Computed values

Crystal	Symmetry	System	measured	Theory	Result
YB6 (yttrium hexaboride)	Pm-3m, cubic	-	bulk modulus = 165.9 GPa (cubic CaB6-type, 300 K, synchrotron X-ray diffraction in diamond anvil cell)	r²SCAN	bulk elastic modulus 180 GPa
PdBa2Rb6	P-3m1, trigonal	-	-	r²SCAN+rVV10, from the Fermi surface	average plasma frequency 3.17 eV
BiLuCl6	C2, monoclinic	-	-	r²SCAN	atomic volume 31.9 Å3/atom
MoO3	P2/c	start: r²SCAN	MoO3 (Pnma): band gap = 2.9 eV (direct)	GW (G0W0@r²SCAN)	calculated band gap Eg 3.40 eV
Ga (elemental gallium)	P4_2/mnm, tetragonal	-	-	r²SCAN	mean interband contribution to Im ε between 800 and 2500 nm 64.6; ⟨σ_abs⟩/V over the 700–1350 nm band for a small sphere in H₂O 1.6 μm² per μm³; ⟨σ_abs⟩/V over the 400–700 nm band for a small sphere in H₂O 6.9 μm² per μm³
Ti2MgN3	C2/m, monoclinic	double counting: following, bands: r2scan, kelvin: 600, wavelength: 5000	-	r²SCAN+DMFT at 600 K with no U on the anions, paramagnetic, from the conductivity under 0.5 eV	plasma energy ħω_p from σ1(ω) below 0.5 eV in dynamical mean-field theory 4.25 eV
V2Ru3O10	P4_2/mnm, tetragonal	-	-	r²SCAN	formation enthalpy -1.77 eV atom⁻¹
SrSc2S4	Pnma	-	-	r²SCAN+rVV10 with independent particles and HSE06's gap	polarization-dependent absorption edge shift 0.22 eV; high-frequency dielectric constant ε∞ in the independent-particle approximation 6.28; maximum theoretical power conversion efficiency (PCE) of a solar absorber layer 500 nm thick 5.7 %; abs. coeff. (589 nm) 0.00 per μm